{"compound": "Mg2PtPd3", "space_group": "Cmmm", "method": "PET-OMat-S (machine-learned potential)", "remark": "without LO-TO splitting", "top zone-centre optical mode [1/cm]": 283}
{"compound": "ordered Nb0.5Ta0.5TiO4", "space_group": "C222", "method": "LAK", "magnetization M [μB/atom]": 0.2}
{"compound": "V5ZnC2", "space_group": "Immm", "method": "HSEsol", "theoretical band gap Eg [eV]": 0.0}
{"compound": "ScMn2Al5", "space_group": "I4/mmm", "method": "r2SCAN", "remark": "doubtful: it includes the strain energy of another functional's geometry", "formation energy from the elements [eV per atom]": -0.4}
{"compound": "C4HP5", "space_group": "P2_1/c", "method": "rVV10", "formation energy from the elements [eV per atom]": 0.5}
{"compound": "Ta2O5", "space_group": "C2/m", "system": "at 12 GPa", "method": "PET-OMAD-S (machine-learned potential)", "cell volume per atom [Å^3/atom]": 13, "experiment": "Ta2O5 (Pmmm) at ambient pressure: volume 12.73 Å³/atom (diffraction)"}
{"compound": "Pb2Sn2SSe3", "space_group": "P4mm", "method": "PBEsol", "formation energy from the elements [eV per atom]": -0.5}
{"compound": "Li2CdSi", "space_group": "Fm-3m", "method": "SevenNet-0 (machine-learned potential)", "remark": "without LO-TO splitting", "top zone-centre optical mode [1/cm]": 310}
{"compound": "ZrPt5Ag2", "space_group": "I4/mmm", "method": "SevenNet-l3i5 (machine-learned potential)", "C44 [GPa]": 48.77, "ν_VRH": 0.372, "isotropic aggregate VP [km s⁻¹]": 3.946, "polycrystalline transverse sound velocity [km s⁻¹]": 1.780, "Debye temperature from elastic constants [K]": 233.4}
{"compound": "V5Cr4", "space_group": "I4/mmm", "method": "r2SCAN", "formation energy from the elements [eV per atom]": 0.0}
{"compound": "PtPd2NiGe4", "space_group": "Pm", "system": "ε = +4.5% along [001], all other strain components zero", "method": "WC", "theoretical band gap Eg [eV]": 0.0}
{"compound": "HfBi", "space_group": "P2_13", "method": "PET-OMAD-S (machine-learned potential)", "cell volume per atom [Å^3/atom]": 23}
{"compound": "Au2In2Bi", "space_group": "P-3m1", "system": "on the lattice of Au2In2Sb", "method": "LDA", "remark": "doubtful: the k-mesh, or the interpolation on it, may be too coarse", "average DOS within approximately ±0.2 eV of the Fermi level [states/eV per atom]": 0.381}
{"compound": "ScNbO4", "space_group": "Cmmm", "system": "uniaxially strained by -0.8% along [100]", "method": "r2SCAN", "electron effective mass m* [m₀]": 0.89}
{"compound": "TiWCo9Cu", "space_group": "R3m", "system": "uniaxially strained by -0.75% along [1-100]", "method": "PBEsol", "magnetization M [μB/atom]": 0.7}
{"compound": "CO2-III", "space_group": "Cmce", "method": "optB88-vdW", "cell volume per atom [Å^3/atom]": 14, "experiment": "CO2 (Pa-3): volume 14.82 Å³/atom (150 K, diffraction)"}
{"compound": "Sr2UP2O10", "space_group": "C2/m", "method": "HISS", "cell volume per atom [Å^3/atom]": 14}
{"compound": "rock-salt SnSe", "space_group": "Fm-3m", "system": "+1.5% biaxial strain in the (111) plane", "method": "CHGNet 0.3.0 (machine-learned potential)", "strain energy per atom [meV per atom]": 0.314, "direction-averaged in-plane stress σip (positive for tension) [GPa]": 0.102}
{"compound": "Ta11Mo", "space_group": "Immm", "method": "HSE06", "average DOS within approximately ±0.4 eV of the Fermi level [states/eV per atom]": 0.960}
{"compound": "LiP3O8", "space_group": "C2/m", "method": "PBEsol", "formation energy from the elements [eV per atom]": -2.2}
{"compound": "ordered W0.75Mo0.25Si2", "space_group": "Cmmm", "method": "r2SCAN", "average DOS within approximately ±0.4 eV of the Fermi level [states/eV per atom]": 0.101}
{"compound": "Hf5MoNi4", "space_group": "P4/mmm", "system": "at the lattice parameters of Hf5MoRu4", "method": "PBEsol", "theoretical band gap Eg [eV]": 0.0}
{"compound": "LiBaYICl5", "space_group": "P1", "method": "r2SCAN", "ρ [g/cc]": 3.214, "mean distance to the closest neighbouring atom [angstrom]": 2.668, "unit-cell edge length a [angstrom]": 6.626, "lattice constant b [angstrom]": 6.831, "c [angstrom]": 6.985, "⟨dNN⟩ (Y site, 6-fold coordination) [angstrom]": 2.704}
{"compound": "NaSnCl3", "space_group": "Pm", "method": "r2SCAN", "formation energy from the elements [eV per atom]": -1.5}
{"compound": "W2TiTe6", "space_group": "P-6m2", "method": "r²SCAN+rVV10", "cell volume per atom [Å^3/atom]": 27}
{"compound": "V3Mn4Si", "space_group": "R-3m", "system": "uniaxially strained by -2% along [1-100]", "method": "PBEsol+DMFT", "largest long-lived d-shell local moment in the paramagnetic state [Bohr magnetons]": 0.312, "maximum instantaneous local moment of a d shell [Bohr magnetons]": 1.890, "quasiparticle mass enhancement 1/Z": 1.369}
{"compound": "BiAlB2O6", "space_group": "C2", "system": "+1.12% [100]/[010] shear strain", "method": "SevenNet-l3i5 (machine-learned potential)", "remark": "doubtful: it relaxed to a cell whose proportions differ from the given one's by over 8%", "strain energy per atom [meV per atom]": 0.191, "τ [GPa]": 0.355}
{"compound": "HfMnIrGe", "space_group": "F-43m", "system": "at the lattice parameters of TiMnIrGe", "method": "PBEsol", "magnetization M [μB/atom]": 0.0}
{"compound": "Mg4Cd2STe5", "space_group": "P3m1", "method": "HSE03+SOC", "cell volume per atom [Å^3/atom]": 25}
{"compound": "AuAl3In2Se8", "space_group": "P-4", "method": "HSE12", "strong-absorption onset (α = 10 μm⁻¹) [eV]": 3.375, "reflectivity R(λ = 589 nm) [%]": 22.07, "index of refraction n for 589 nm light": 2.772, "extinction coefficient at 589 nm": 0.046, "index of refraction n for 193 nm light": 2.629, "extinction coefficient at 193 nm": 1.487}
{"compound": "K2HfRuO6", "space_group": "Fm-3m", "method": "r2SCAN", "magnetization M [μB/atom]": 0.2}
{"compound": "ordered Cu2CdGeSe0.5S0.5Te3", "space_group": "Cm", "system": "biaxial ε∥ = +3%, (001) plane", "method": "HSE06", "cell volume per atom [Å^3/atom]": 28}